crystal & symmetry & case & experimental value & method & remark & result \\
\hline
Mg₂Zn₃Se₂Te₃ & R3m, no. 160 & - & - & MGGAC & - & calculated band gap 2.1 eV \\
PtSe₂ & R-3m, no. 166 & - & - & rev-vdW-DF2 & - & calculated smallest direct gap 0.646 eV \\
B2 RhAl & Pm-3m & -1% biaxial strain in the (111) plane & - & SCAN & - & density of states within about 0.2 eV of the Fermi level 0.230 states/eV per atom; mean Fermi velocity 6.140 10⁵ m/s; energy relative to the unstrained cell 3.806 meV/atom; mean in-plane stress, positive in tension -4.617 GPa \\
CaAg₂Ga₄ & I4/mmm, no. 139 & - & - & r²SCAN+SOC & - & formation energy -0.1 eV/atom \\
MnNi₅ & Cmmm, no. 65 & - & - & DFT (r2SCAN) & - & lattice constant a 3.527 Å; lattice constant b 10.57 Å; lattice constant c 3.528 Å; density 8.798 g/cm³; mean distance to the nearest neighbour 2.464 Å; shortest distance from Mn to its first shell of neighbours 2.494 Å \\
NaAg₃Cl₃Br & P4/mmm, no. 123 & - & - & r²SCAN+D3(BJ)-ATM & - & mean electron effective mass 0.28 m_e \\
MgTe & R-3m, no. 166 & - & MgTe (P63mc): volume 33.00 Å³/atom (diffraction) & PET-OMat-S+D3(BJ) (machine-learned potential) & - & volume 32 Å³/atom \\
Ca₂IrCuC & P4/mmm, no. 123 & - & - & HSEsol & - & density of states within about 0.2 eV of the Fermi level 0.319 states/eV per atom \\
AlGa₂PBi₂ & I-4m2, no. 119 & - & - & DFT (r2SCAN) & - & volume 28 Å³/atom \\
SrTiO₃ & P2₁/m, no. 11 & - & SrTiO3 (perovskite, Pm-3m): density 5.12 g/cm³ (from unit-cell volume) & DFT (r2SCAN) & - & lattice constant a 5.807 Å; lattice constant b 3.861 Å; lattice constant c 7.841 Å; density 3.728 g/cm³; mean distance to the nearest neighbour 1.951 Å; β of the conventional cell 111.6 ° \\
SnZnO2 & I41/amd & - & - & DFT (PBEsol) & without LO-TO splitting & highest zone-center phonon frequency 415 cm-1 \\
HfTi2Rh3Ni2B & Amm2 & - & - & DFT (PBEsol) & - & formation energy -0.7 eV/atom \\
Hf₃PbO₈ & Immm, no. 71 & (001) plane strained biaxially by -2% & - & DFT (PBEsol) & - & calculated band gap 1.7 eV \\
InGaBi₂ & I-42d, no. 122 & - & - & hybrid DFT (HSE06) & - & volume 35 Å³/atom \\
NiSi₂ & Fm-3m, no. 225 & (110) plane strained biaxially by -2.25% & unstrained NiSi2 (Fm-3m): volume 13.17 Å³/atom (diffraction) & vdW-DF3-opt2 & - & volume 13 Å³/atom \\
Y₂CN₂O₂ & P-3m1, no. 164 & - & - & B3LYP & - & calculated band gap 5.6 eV \\
WZnAl2 & I-4m2 & - & - & DFT (PBEsol) & - & density of states within about 0.2 eV of the Fermi level 0.142 states/eV per atom \\
Zr₂AgGa & P4/mmm, no. 123 & - & - & AM05 & - & lowest optical phonon at the zone centre (negative if imaginary) 114.3 cm⁻¹ \\
TaAg & C2/m & - & - & hybrid DFT (HSE06) & - & density of states within about 0.4 eV of the Fermi level 0.690 states/eV per atom; highest zone-centre vibration of the computed cell 179.1 cm⁻¹ \\
YScCu & P4/nmm & - & - & r²SCAN+D3(BJ) & - & density of states within about 0.2 eV of the Fermi level 1.163 states/eV per atom \\
L12 TaRh3 & Pm-3m & +2.25% shear strain between [110] and [001] & - & DFT (PBEsol) & - & calculated band gap 0.0 eV \\
MoSi2-type AlAu₂ & I4/mmm, no. 139 & - & - & SCAN+rVV10 & - & density of states within about 0.2 eV of the Fermi level 0.224 states/eV per atom; mean Fermi velocity 11.93 10⁵ m/s \\
η-AuSn₄ & Ccce, no. 68 & (001) plane strained biaxially by +1.6% & - & DFT (r2SCAN) & without LO-TO splitting & highest zone-center phonon frequency 130 cm-1 \\
HfZrO₄ & Cmmm, no. 65 & (100) plane strained biaxially by +0.5% & - & DFT (PBEsol) & - & volume 13 Å³/atom \\
ScFe & Pm-3m, no. 221 & - & - & r²SCAN+rVV10 & - & volume 17 Å³/atom \\
Zn₂STe & P3m1, no. 156 & (11-20) plane strained biaxially by +1.2% & - & HISS & - & calculated smallest direct gap 1.416 eV; energy relative to the unstrained cell 2.556 meV/atom; mean in-plane stress, positive in tension 1.417 GPa \\
Ba₃Mg₄O₇ & Immm, no. 71 & - & - & hybrid DFT (HSE06) & doubtful: it includes the strain energy of another functional's geometry & formation energy -2.2 eV/atom \\
GaAlB₂N₄ & Cm, no. 8 & - & - & hybrid DFT (HSE06) & - & calculated smallest direct gap 4.913 eV \\
SnMgSSe & P-4m2, no. 115 & - & - & GW (G0W0 from r²SCAN) & - & calculated band gap 1.1 eV \\
Hg₄SeTe₃ & P3m1, no. 156 & - & - & MACE-MPA-0 (machine-learned potential) & - & bulk modulus 36 GPa \\
YAu₂Si₂ & I4/mmm, no. 139 & applied [110]–[001] shear of +2.25% & - & PET-MAD-S 1.6 (machine-learned potential) & - & lowest optical phonon at the zone centre (negative if imaginary) 36.85 cm⁻¹ \\
In₂CrN₃ & C2/m, no. 12 & - & - & DFT (r2SCAN) & - & shear modulus (Hill average) 121.4 GPa; Young's modulus (Hill average) 303.7 GPa; highest zone-centre vibration of the computed cell 640.2 cm⁻¹; largest spin moment on one atom 2.764 μB; Poisson's ratio (Hill average) 0.251; longitudinal speed of sound in a polycrystal 6.854 km/s \\